Computed values

formula & space group & system & theory & remark & highest optical phonon frequency at Γ [cm-1] & experimental value \\
\hline
TaNb$_3$As$_2$Sb$_2$ & Cm & - & MACE-MPA-0 (machine-learned potential) & without LO-TO splitting & 252 & - \\
Zn$_2$Cd$_2$SeTe$_3$ & R3m & - & rev-vdW-DF2 & without LO-TO splitting & 220 & - \\
Cs$_2$InScBrCl$_5$ & I4mm & - & PET-OMat-S (machine-learned potential) & without LO-TO splitting & 267 & - \\
alpha-quartz SiO$_2$ & - & - & PBE & without LO-TO splitting & 1138 & highest zone-centre phonon 1157 cm⁻¹ (1.5 K, infrared reflectivity fit) \\
wurtzite ZnSe & P6$_3$mc & +1% biaxial strain in the (0001) plane & vdW-DF-cx & without LO-TO splitting & 218 & unstrained ZnSe (zinc blende, F-43m): highest zone-centre phonon 205 cm⁻¹ (powder, 300 K, Raman scattering) \\
In$_2$TeSe & R3m & - & PBE+D3(BJ) & without LO-TO splitting & 206 & - \\
CSi5 & I-4m2 & - & GFN1-xTB (tight binding) & without LO-TO splitting & 503 & - \\
WSiGe & P3$_2$12 & -1.5% uniaxial strain along [0001] & MACE-MPA-0 (machine-learned potential) & without LO-TO splitting & 352 & - \\
SnSe$_2$ & P4$_2$/mnm & - & PET-OMAD-S+D3(BJ) (machine-learned potential) & without LO-TO splitting & 214 & - \\
Mg$_3$P & Pm$\bar{3}$m & - & LDA & without LO-TO splitting & 305 & - \\
CdHgSe$_2$ & P3m1 & -4.5% biaxial strain in the (11-20) plane & PBE+D3 & without LO-TO splitting & 194 & - \\
K$_4$HgP$_2$ & R$\bar{3}$m & - & LDA & without LO-TO splitting & 342 & highest zone-centre phonon 341 cm⁻¹ (powder, far-infrared absorption) \\
Ge$_4$Si$_5$C$_5$ & Cm & - & PET-OMat-S (machine-learned potential) & without LO-TO splitting & 828 & - \\
Mg$_6$STe$_5$ & Cm & - & PET-OMat-S (machine-learned potential) & without LO-TO splitting & 314 & - \\
Ga5AlAs6 & R3 & - & GFN1-xTB (tight binding) & without LO-TO splitting & 314 & - \\
hcp Rb & P6$_3$/mmc & - & PBE & without LO-TO splitting & 46 & - \\